Computed values

HSE06 gives WSnO4 in Pnna (+0.5% biaxial strain in the (001) plane) a lowest Γ-point phonon frequency excluding acoustic modes (imaginary reported as negative) of -31.24 cm⁻¹.

HSE06 gives CdHg2ZnS4 in Cm (-1.5% uniaxial strain along [100]) a calculated smallest valence-to-conduction band gap at the same k-point of 1.352 eV, a strain energy of 1.303 meV per atom and an applied uniaxial stress (σ > 0 for tension) of -1.139 GPa.

PBEsol gives rhombohedral Ni₄CaO₈ in R3̄m, #166 ((0001)-plane biaxial strain: +1.5%, cell clamped out of plane) a lowest Γ-point phonon frequency excluding acoustic modes (imaginary reported as negative) of 136.0 cm⁻¹.

HSE06 gives tetragonal ordered Ga₀.₅Al₀.₅N in P4/nmm, #129 (biaxially strained by -0.8% in the (001) plane) a calculated bandgap energy of 3.4 eV.

PBEsol gives LaScCu2O4 in P-3m1 (remark: without LO-TO splitting) a highest optical phonon frequency at Γ of 718 cm⁻¹.

r²SCAN+rVV10 gives monoclinic ordered Sn₀.₇₅Ge₀.₂₅S in Pm, #6 (lattice fixed to that of Sn₃GeSe₄) a calculated smallest valence-to-conduction band gap at the same k-point of 1.624 eV. Experimentally, Sn0.75Ge0.25S (Pnma) has a smallest direct gap of 1.31 eV (nanostructure, diffuse reflectance).

LDA predicts that trigonal SnGeSi in P3̄m1, #164 (remark: without LO-TO splitting) has a highest optical phonon frequency at Γ of 414 cm⁻¹.

SevenNet-l3i5 (machine-learned potential) predicts that WMoIrPt in Pmmm (remark: without LO-TO splitting) has a highest optical phonon frequency at Γ of 188 cm⁻¹.

vdW-DF3-opt1 gives BaGa2Se2Te2 in Cccm an average electron effective mass of 0.31 m₀.

MACE-MPA-0+D3(BJ) (machine-learned potential) predicts that trigonal Li₂TeI₆ in P3̄1m, #162 has a Hill-averaged shear modulus GH of 7.35 GPa, a Hill-averaged Young's modulus of 18.74 GPa, an elastic tensor component C11 of 34.19 GPa, an elastic tensor component C12 of 10.25 GPa, an elastic tensor component C13 of 5.70 GPa and an elastic tensor component C33 of 19.40 GPa.

r²SCAN gives phase III potassium nitrate ((101̄0)-plane biaxial strain: +1%, cell clamped out of plane) a hole effective mass (harmonic mean over directions) of 3.578 m₀, a strain energy of -0.090 meV per atom and a mean in-plane normal stress in the tension-positive convention of 0.423 GPa.

rVV10 predicts that trigonal WNb₂ZrS₈ in P3m1, #156 has a lowest Γ-point phonon frequency excluding acoustic modes (imaginary reported as negative) of 13.19 cm⁻¹.